## MnGeSb2 in I-42d, tetragonal
r²SCAN+rVV10 results
calculated electronic band gap: 0.6 eV

## zinc-blende BP in F-43m
r²SCAN+rVV10 results
mean atomic volume: 12 A^3/atom
observed: volume 11.77 Å³/atom (diffraction)